Calculated properties

Q: What does SevenNet-0 (machine-learned potential) give for RhCu3Al8 [C2]?
A: The lowest optical phonon at the zone centre (negative if imaginary) is 48.69 cm⁻¹.

Q: What does r2SCAN+SOC give for yttrium platinum antimonide (YPtSb) [F-43m] ((001) biaxial strain, ε = +2%)?
A: The lowest optical phonon at the zone centre (negative if imaginary) is 115.5 cm⁻¹.

Task: estimate the PBE result for calcium copper oxide (CaCu2O2) [I41/amd].
Answer: lowest optical phonon at the zone centre (negative if imaginary) -27.10 cm⁻¹, mean electronic relative permittivity 6.410 and long-wavelength refractive index (mean over directions) 2.532

Task: estimate the PBE result for 4H-SiC (+2.4% (0001) biaxial strain, out-of-plane dimension fixed).
Answer: lowest optical phonon at the zone centre (negative if imaginary) 190.4 cm⁻¹ and mean electronic relative permittivity 7.264
Measurements on unstrained SiC (4-layer polytype, P63mc) find an electronic permittivity of 6.78 (along c, fit to measured refractive indices).

Q: What does PBE give for ZnSiN2 [P3m1] ((0001) biaxial strain, ε = +1.2%)?
A: The lowest optical phonon at the zone centre (negative if imaginary) is 165.7 cm⁻¹.

Task: estimate the SevenNet-l3i5 (machine-learned potential) result for Y2ScAlO6 [P-6m2].
Answer: lowest optical phonon at the zone centre (negative if imaginary) 98.96 cm⁻¹

Q: What does PBE give for cesium lithium oxide (CsLi3O2) [P-3m1]?
A: The lowest optical phonon at the zone centre (negative if imaginary) is -46.45 cm⁻¹, the mean electronic relative permittivity is 2.722, the long-wavelength refractive index (mean over directions) is 1.650 and the birefringence (extraordinary less ordinary index) is -0.015.

Task: estimate the PBEsol result for zinc oxide (ZnO) (at p = 2 GPa).
Answer: lowest optical phonon at the zone centre (negative if imaginary) 92.46 cm⁻¹

Q: What does Tersoff (force field) give for Ge3Si5 [Cm] (+1.5% uniaxial strain along [100], other dimensions held)?
A: The lowest optical phonon at the zone centre (negative if imaginary) is 136.0 cm⁻¹.

Task: estimate the PET-OMat-S (machine-learned potential) result for thortveitite-type In2Ge2O7 [C2/m] (uniaxial [001] strain of +0.5%).
Answer: lowest optical phonon at the zone centre (negative if imaginary) 24.21 cm⁻¹

Q: What does MACE-MPA-0 (machine-learned potential) give for In2BAlSb4 [P-4m2]?
A: The lowest optical phonon at the zone centre (negative if imaginary) is 40.77 cm⁻¹.

Task: estimate the MACE-MPA-0+D3(BJ) (machine-learned potential) result for potassium sodium niobium selenide (K2NaNb3Se9) [P3m1].
Answer: lowest optical phonon at the zone centre (negative if imaginary) -58.38 cm⁻¹